Formula; Space group; Case; Theory; Remark; Formation energy [eV per atom]; measured
ScGa2YN4; Pmm2; -; DFT-PBEsol; -; -1.0; -
ZrTaV4; I212121; -; MS-B86bl; doubtful: it includes the strain energy of another functional's geometry; 0.0; -
Hg2Pt2Ga; Immm; -; DFT-PBEsol; -; -0.2; -
NiAgAl4; P3m1; -; DFT-PBEsol; -; -0.2; -
Hg2Sn2STe3; Pmmm; -; MACE-MPA-0 (machine-learned potential); -; -0.2; -
ScTaRuIn; P4mm; -; BEEF-vdW; -; -0.3; -
LN; R3m; -; r2SCAN+D3(BJ)-ATM; -; -2.7; LiNbO3 (rhombohedral, R3c): formation enthalpy -1342 kJ/mol (powder, 298 K, oxide melt solution calorimetry with thermochemical cycle)
Cr3W3Ge2; R32; -; r2SCAN+rVV10; -; 0.1; -
HfNbCSi; R3m; -; DFT-PBEsol; -; -0.6; -
AgPd2Sn4; R-3m; -; DFT (r2SCAN); -; -0.3; -
Mg2BeCd3Se6; P3m1; -; DFT-PBEsol; -; -0.8; -
InGa5PSb5; P3m1; -; DFT (r2SCAN); -; -0.2; -
Ag2ScAlO4; P2/m; -; hybrid DFT (HSE06); -; -2.2; -
BaLaAuTe3; Cmcm; -; DFT (r2SCAN); doubtful: it includes the strain energy of another functional's geometry; -1.5; -
In2TiN3; Cmmm; -; DFT-PBEsol; -; -0.3; -
GdZnGa; P63/mmc; -; DFT-PBEsol; -; -0.6; -
CuNiO2; R-3m; -; DFT (r2SCAN); -; -1.0; -
Hf4WS4Se6; P3m1; -; vdW-DF-cx; doubtful: it includes the strain energy of another functional's geometry; -1.3; -
Ti6Zn2C; Fm-3m; -; DFT (r2SCAN); -; -0.3; -
SrMg5; P6/mmm; -; BLYP; -; -0.1; -
LiMnAsO; Pmma; -; DFT (LDA); doubtful: it includes the strain energy of another functional's geometry; -1.2; -
In2Al4As5Sb; P3m1; -; hybrid DFT (HSE06); -; -0.5; -
Ca2LaInS4; Imma; Imma order with 46% unlike pairs; vdW-DF-C09; doubtful: it includes the strain energy of another functional's geometry; -2.0; -
Nb2Ni; P4/nmm; -; optPBE-vdW; -; -0.1; -
Hg2Cd5S4Se3; R3m; -; DFT-PBEsol; -; -0.5; -
CdSiO3; R-3; -; SevenNet-0 (machine-learned potential); -; -2.0; CdSiO3 (phase not stated): formation enthalpy -284.5 kcal/mol (298 K)
CuInSn; F-43m; -; PET-OMat-S (machine-learned potential); -; 0.0; -
TiSn2NbTe8; P3m1; -; HSE06+D3(BJ); -; -0.4; -
SrCrO2; P4/mmm; -; DFT-PBEsol; not the ground state; -2.1; -
Hg4STe3; P3m1; -; DFT (r2SCAN); -; -0.2; -
V2Cr2C3; C2/m; -; DFT-PBEsol; -; -0.4; -
GaSbSe; Cm; -; rev-vdW-DF2; -; -0.3; -